Calculations on Zn₂Sn₂Se₃Te₃ (space group #8) with PBE+D3(BJ) yield a volume of 28.3 Å³ per atom. With rigid-ion Morse (force field), we obtain for ZrSiO4 (space group C2) a volume of 24.4 Å³ per atom. Experiment gives ZrSiO4 (I41/amd) a volume of 10.94 Å³/atom (diffraction).